First-principles data

| compound | space group | case | method | remark | result | measured |
|---|---|---|---|---|---|---|
| NiPtCo₂ | No. 139 | -1% equibiaxial strain in (100) | rMS-RPBEl | - | total magnetic moment per atom 1.21 μB per atom | - |
| Bi₂Ba₂O₂TeS₂ | No. 12 | - | r2SCAN meta-GGA | - | volume 27.5 Å³/atom | - |
| cinnabar-type HgTe | - | - | HSE06 hybrid DFT | without LO-TO splitting | maximum zone-center phonon frequency (no LO-TO splitting) 183 1/cm | HgTe (zinc blende, F-43m): highest zone-centre phonon = 116 cm⁻¹ (film, 1.5 K, resonant Raman scattering) |
| SnF₄ | No. 109 | - | rev-vdW-DF2 | - | theoretical energy gap 3.12 eV | - |
| SnRh₂Y | No. 139 | - | PET-MAD-S 1.6 (machine-learned potential) | doubtful: it relaxed to a cell whose proportions differ from the given one's by over 8% | volume 18.1 Å³/atom | - |
| AgCuNi2O4 | P-6m2 | - | PET-OMat-S (machine-learned potential) | without LO-TO splitting | maximum zone-center phonon frequency (no LO-TO splitting) 680 1/cm | - |
| In₂AuTi | No. 123 | - | r2SCAN meta-GGA | - | ΔHf -0.28 eV atom⁻¹ | - |
| PtLiRbF₆ | No. 149 | - | r2SCAN meta-GGA | doubtful: two programs disagree under PBEsol | electron band mass 7.58 m₀ | - |